DFT results

Crystal & Symmetry & Case & Functional & Remark & Result & measured \\
\hline
Zn$_4$PSe$_2$I & I$\bar{4}$2m & - & derived from HSE06, and from the study of doping limits (r²SCAN, against HSE06's band edges) & - & span between the two doping limits 0.55 eV & - \\
Al5Si4C4N5 & P3m1 & gap: HSE06, wavelength: 589, thickness: 500 & an independent-particle absorption spectrum (r²SCAN+rVV10, shifted to HSE06's gap) & - & computed height of the onset of absorption above the band gap 2.95 eV; refractive index at 589 nm 2.32; birefringence at 589 nm 0.002 & - \\
ScInTe2 & R-3m & compare: mixture & RPBE against the same mixture relaxed again & - & energy in RPBE above the mixture of its competing phases -7 meV per atom & - \\
Ba2ThTiO6 & R-3 & - & r²SCAN & - & formation energy -3.48 eV/atom & - \\
VWC & Pna2$_1$ & - & r²SCAN & - & density 11.75 g/cm³; energy above competing phases 74 meV/atom; cohesive energy 7.10 eV/atom; states at Fermi level 0.52 per eV per atom & - \\
CsAc$_2$CuTeSe$_3$ & Cmcm & neutral vacancy on the Te sublattice (VTe), Te-rich limit & r²SCAN+rVV10 & - & formation energy 4.59 eV & - \\
CsAg2PSe3S & Ama2 & - & r²SCAN & - & density 4.38 g/cm³; cohesive energy 3.02 eV/atom & - \\
Y$_5$Pd$_{14}$ & P$\bar{1}$ & compare: mixture & BEEF-vdW & - & formation energy in BEEF-vdW -0.846 eV per atom; spread of the formation energy over BEEF-vdW's ensemble 0.098 eV per atom; spread of the energy above the mixture of its competing phases 10 meV per atom; share of the ensemble in which it lies below the mixture of its competing phases 0.00 % & - \\
Sn2GeO6 & Pbcn & - & r²SCAN & - & density 6.87 g/cm³; energy above competing phases 33 meV/atom; cohesive energy 4.87 eV/atom & - \\
Cd3TeSeS & P3m1 & - & r²SCAN+rVV10 & - & computed band gap 0.42 eV & - \\
W$_4$Ga & Fmmm & - & r²SCAN & - & net magnetic moment 0.00 μB/atom & - \\
PdPb$_2$ & I4/mcm & - & r²SCAN & - & bulk modulus 74 GPa & - \\
BiTa$_3$O$_9$ & P2$_1$/m & - & HSE06 & - & computed least direct gap 4.27 eV; computed band gap with spin-orbit coupling 4.07 eV; density 8.82 g/cm³; energy above competing phases 12 meV/atom & - \\
MnAl30GeO48 & P1 & - & r²SCAN & - & energy above competing phases 115 meV/atom & - \\
TiRu$_4$Ta$_3$O$_{16}$ & Pmm2 & - & r²SCAN & - & shear modulus 98 GPa; Young's modulus 261 GPa & - \\
SrLa$_9$Al$_2$N$_8$ & P4mm & - & r²SCAN & the magnetic order is undecided & net magnetic moment 0.05 μB/atom & - \\
Sc3Zr6C8 & P1 & - & LDA & - & formation energy -0.78 eV/atom & - \\
Hg4Zr11N10 & P-3m1 & - & r²SCAN & - & elongation of the equilibrium shape 1; flatness of the equilibrium shape 4.35; share of the equilibrium shape on its main form of face 70 %; mean surface energy of the equilibrium shape 0.76 J/m²; formation energy of a 5 nm particle -1.435 eV per atom; sphericity of the equilibrium shape 0.63 & - \\
Zr$_3$Ni$_3$InSb$_2$ & Imm2 & - & LDA & - & volume 18.1 Å³/atom & - \\
Sr$_{16}$Bi$_8$Sc$_7$RhO$_{48}$ (1 $\bar{1}$ 0) surface & P$\bar{1}$ & - & r²SCAN & may be polar & surface energy 1.20 J/m2 & - \\
Ge$_7$Nb$_3$N$_{12}$ & P6$_3$/mcm & - & r²SCAN & - & shear modulus 68 GPa; Young's modulus 174 GPa & - \\
Ba$_2$SiSe$_2$S$_2$ & P2$_1$/m & - & an estimate of Ce³⁺'s light (PBEsol ΔSCF and a learned potential's force constants, scaled to measurement) & - & estimated energy of Ce³⁺'s 5d-4f emission 2.98 eV & - \\
thortveitite-type magnesium pyroarsenate & C2/m & - & r²SCAN & - & density 3.97 g/cm³; energy above competing phases -3 meV/atom; cohesive energy 4.69 eV/atom & density = 3.982 g/cm³ (thortveitite type, directly measured density) \\
Pt$_{13}$Te$_{23}$ (0001) surface & P31m & slab: large & the study of adsorption in BEEF-vdW (on RPBE's structures) & - & spread of the adsorption energy of OH over BEEF-vdW's ensemble 0.18 eV; spread of the adsorption energy of OOH over BEEF-vdW's ensemble 0.31 eV; spread of the adsorption energy of OH less that of OOH over BEEF-vdW's ensemble 0.16 eV & - \\